DFT results

Within HSE06 hybrid DFT, a neutral O interstitial (Oᵢ) in Nb-Sn compound NbSn₅ (space group Pmma, orthorhombic) (24-atom cell) is found to have an electronic density of states near the Fermi level (within about 0.4 eV) of 0.359 states/eV per atom.
Within HSE06 hybrid DFT, a (001)-oriented surface of B1 thorium(IV) carbide (13.2 Å film) is found to have a theoretical energy band gap of 0.00 eV. In experiments on bulk ThC (Fm-3m), the band gap is 0 eV (a metal, no gap).
Within r2SCAN meta-GGA, a Si dopant on a N site (Si_N) in Al₂InNAs₂ (space group Cm, monoclinic) (1 in 6) is found to have an a-axis lattice constant of 12.81 Å, a b of 3.776 Å, a c lattice constant of 5.439 Å, an average distance from the dopant site to its 4 nearest neighbors of 2.450 Å and a volume change per atom of 3.799 %.
alpha-quartz silicon dioxide (space group P3₂21, trigonal) was studied in MACE-MPA-0 (machine-learned potential), where its ΔHf equals -2.97 eV atom⁻¹. Measurements on it find a formation enthalpy of -910.6 kJ/mol (298.15 K, CODATA key value).
Within DFT (PBEsol), a (100)-oriented surface of V-Au compound VAu₃ (space group P4/nmm, tetragonal) (6.2 Å film) is found to have an electronic density of states near the Fermi level (within about 0.2 eV) of 0.680 states/eV per atom.
Within SevenNet-0 (machine-learned potential), ordered Zr₀.₇₅Ti₀.₂₅AuIn₂ (space group I4/mmm, tetragonal) is found to have a ΔHf of -0.27 eV atom⁻¹.
Rb2ZrCl4Br2 (space group C2/m) was studied in HSE06 hybrid DFT, where its a-axis lattice constant equals 13.19 Å, its b equals 7.432 Å, its c lattice constant equals 7.550 Å, its calculated density equals 3.111 g cm⁻³, its average nearest-neighbour interatomic distance equals 2.737 Å and its interaxial angle β in the conventional cell equals 125.6 °.
strontium palladium copper arsenide (Sr₂PdCuAs₂) (space group P6̄m2, hexagonal) was studied in DFT (PBEsol), where its frequency of the lowest Γ-point optical mode (negative values denote imaginary frequencies) equals 70.46 cm-1.
Within r2SCAN meta-GGA, a neutral C interstitial in Sn2Ge5C (space group Pm) (32-atom cell) is found to have an electronic density of states near the Fermi level (within about 0.4 eV) of 0.147 states/eV per atom.
Within DFT (PBEsol), Se substituting for Sb (site 3 of 4) in InAl5As2Sb4 (space group P3m1) (1 in 12) (remark: doubtful) is found to have a substitution energy of -0.35 eV.
Pb4STe3 (space group C2/m) was studied in DFT-LDA, where its ΔHf equals -0.41 eV atom⁻¹.
Na substituting for Nb in NbIr (space group P4/mmm) (1 in 16) was studied in DFT (PBEsol), where its electronic density of states near the Fermi level (within about 0.4 eV) equals 0.849 states/eV per atom.